Simulation summary

Calculations on Fr₂AgInCl₆ (space group Fm3̄m, #225) with HSEsol yield a cell volume per atom of 28.5 Å^3/atom.

Calculations on YAlAs₂ (space group P3m1, #156) with r2SCAN+rVV10 yield a cell volume per atom of 24.3 Å^3/atom.

Calculations on Mg₂BeB₂C₃ (space group Amm2, #38) with r2SCAN+rVV10 yield a cell volume per atom of 9.4 Å^3/atom.

With r2SCAN+D4, we obtain for Ga₂Sb₂Se₃ (space group R3m, #160) a cell volume per atom of 27.1 Å^3/atom.

With r2SCAN meta-GGA, we obtain for GdIn₃O₆ (space group Pca2₁, #29) a cell volume per atom of 13.1 Å^3/atom.

Calculations on Y₂NiSnSe₆ (space group C2/m, #12) with r2SCAN+rVV10 yield a cell volume per atom of 22.5 Å^3/atom.

Experimentally, CrSi (P213) has a volume of 12.33 Å³/atom (diffraction). With r2SCAN meta-GGA, we obtain for CrSi (space group P213) a cell volume per atom of 12.3 Å^3/atom.

With rev-vdW-DF2, we obtain for (CH₃Cl)₂(Cl₂) (space group P1̄, #2) a cell volume per atom of 14.7 Å^3/atom.

Calculations on Sr₃ZrO₅ (space group Immm, #71) with r2SCAN meta-GGA yield a cell volume per atom of 16.1 Å^3/atom.

Calculations on Zn2NCl (space group Pna21) with HSE06 hybrid DFT yield a cell volume per atom of 17.5 Å^3/atom.

Calculations on ThFeCo₃Ir (space group P6̄m2, #187) with r2SCAN meta-GGA yield a cell volume per atom of 15.4 Å^3/atom.

Calculations on Bi₆Po₂Te₄Se₃ (space group C2/m, #12) with rev-vdW-DF2 yield a cell volume per atom of 33.3 Å^3/atom.